Simulation summary

DFT (PBEsol) predicts that Sn$_{4}$Cu$_{2}$NbZr (space group No. 8) has a mean density of states in a window of roughly ±0.4 eV centred on E$_{F}$ of 0.336 states/eV per atom, a maximum phonon frequency at Γ (simulation cell) of 223.1 cm^-1 and a total-energy difference E − E(ordered P4mm) of -2.605 meV atom⁻¹.
In the lab, HfSiO4 (I41/amd) shows a highest zone-centre phonon of 1022 cm⁻¹ (powder, Raman spectroscopy). DFT (PBEsol) predicts that HfSiO$_{4}$ (space group No. 216) (remark: without LO-TO splitting) has a highest Γ-point phonon frequency of 1062 cm^-1.
DFT (PBEsol) gives Zn$_{4}$Si$_{3}$GeO$_{12}$ (space group No. 2) a theoretical lowest direct band-gap energy E$_{dir}$ of 3.166 eV.
HSE06 hybrid DFT predicts that Co$_{2}$Pt$_{2}$Mo$_{3}$Ta (space group No. 42) has a volume per atom of 14.1 A^3/atom.
r2SCAN meta-GGA predicts that In$_{2}$B$_{2}$As$_{3}$Sb (space group No. 42) has a calculated density of 5.729 g cm⁻³, an average nearest-neighbour interatomic distance of 2.302 angstrom, a unit-cell edge length a of 7.634 angstrom, a lattice constant b of 7.723 angstrom, a c of 11.75 angstrom and an average distance from the B site to its 4 nearest neighbors of 2.239 angstrom.
In the lab, unstrained Ti6O (P-31m) shows a volume of 15.43 Å³/atom (diffraction). r2SCAN meta-GGA predicts that Ti$_{6}$O (space group No. 162) (uniaxially strained by +1% along [0001]) has a volume per atom of 15.3 A^3/atom.
PET-OMat-S (machine-learned potential) gives PdFeCo6 (space group Cmmm) (remark: without LO-TO splitting) a highest Γ-point phonon frequency of 266 cm^-1.
r2SCAN meta-GGA gives TaSrNO$_{2}$ (space group No. 46) ((001) in-plane biaxial strain of -3%) an elastic strain energy of 33.81 meV atom⁻¹ and a mean in-plane stress σ$_{∥}$ (positive = tensile) of -13.21 GPa.
WC predicts that K2AlF6 (space group P-3m1) (at 15 GPa) has a mean density of states in a window of roughly ±0.2 eV centred on E$_{F}$ of 1.204 states/eV per atom.
DFT (PBEsol) predicts that InAg$_{2}$Gd$_{2}$ (space group No. 127) has a mean density of states in a window of roughly ±0.2 eV centred on E$_{F}$ of 0.857 states/eV per atom, a spin polarisation in the vicinity of the Fermi level of -13.85 %, a shear modulus (VRH average) of 28.61 GPa, an E$_{VRH}$ of 75.64 GPa, an elastic stiffness coefficient c$_{11}$ of 104.8 GPa and an elastic stiffness coefficient c$_{12}$ of 50.33 GPa.
r2SCAN+D3(BJ) predicts that Mo$_{2}$TiHfO$_{10}$ (space group No. 2) (remark: doubtful) has a reciprocal of the direction-averaged inverse hole effective mass of 0.654 m_0.
optB86b-vdW predicts that C$_{2}$H$_{8}$MgN$_{2}$O$_{4}$Te$_{2}$ (space group No. 14) (under 8 GPa pressure) has a theoretical VBM–CBM gap of 2.32 eV.
HSE06 hybrid DFT predicts that LiCu$_{2}$Sc$_{3}$ (space group No. 123) (at the lattice parameters of Sc$_{3}$Cu$_{2}$Zn) has an elastic stiffness coefficient c$_{33}$ of 79.57 GPa, an elastic stiffness coefficient c$_{44}$ of 36.35 GPa, a VRH Poisson's ratio of 0.302, a longitudinal sound velocity v$_{l}$ (polycrystalline) of 5.169 km/s, a polycrystalline transverse sound velocity of 2.752 km/s and a Θ$_{D}$ (elastic) of 349.9 K.
N12-SX predicts that PtPd$_{4}$Mg$_{5}$ (space group No. 123) ([100]–[001] shear strain: +1.12%) has a theoretical VBM–CBM gap of 0.00 eV.
HISS+SOC gives SnInCu (space group No. 12) (at the lattice parameters of AuInSn) a mean density of states in a window of roughly ±0.2 eV centred on E$_{F}$ of 0.410 states/eV per atom.
PBEsol+DMFT predicts that Ni$_{2}$FeTa (space group No. 139) has a highest long-lived on-site d-electron moment in the paramagnetic (PM) phase of 1.224 μB, a largest instantaneous d-shell magnetic moment of 2.034 μB and a quasi-particle mass in units of the bare band mass of 2.366.
HSE06+BSE predicts that ilmenite-type ZnTiO3 (space group R-3) (R-3 order with 25% unlike pairs) has a binding energy of the first direct exciton of 0.514 eV, an energy of the lowest optically active exciton of 4.369 eV and an index of refraction n at a wavelength of 589 nm accounting for electron-hole attraction of 2.293.
HSE06 hybrid DFT predicts that Nb$_{3}$ZrSi$_{2}$Sn$_{2}$ (space group No. 187) has a theoretical VBM–CBM gap of 0.00 eV.
r2SCAN meta-GGA gives Al$_{4}$AgCoSc$_{2}$ (space group No. 38) a volume per atom of 16.9 A^3/atom.
vdW-DF-cx gives Cu$_{3}$LiNaKP$_{2}$ (space group No. 160) an electron effective mass of 0.12 m_0.
HSEsol gives Al$_{2}$MgTe$_{4}$ (space group No. 97) (under 4 GPa pressure) a theoretical lowest direct band-gap energy E$_{dir}$ of 0.426 eV.
HSE06 hybrid DFT gives Ca$_{4}$Sr$_{2}$SeTe$_{5}$ (space group No. 12) (uniaxially strained by -1% along [010]) a longest Te–neighbour distance in the first coordination sphere of 3.306 angstrom and an average lateral strain of 0.263 %.
MEAM (force field) predicts that Co$_{8}$Fe (space group No. 139) (uniaxially strained by +1.6% along [100]) has an elastic strain energy of 2.000 meV atom⁻¹ and a stress along the uniaxial loading direction (positive for tension) of 3.521 GPa.
Experiment gives WO3 (P21/c) an electron mass of 0.9 m_e (298 K, approximate value). r2SCAN meta-GGA gives WO$_{3}$ (space group No. 113) (remark: doubtful) an electron effective mass of 0.37 m_0.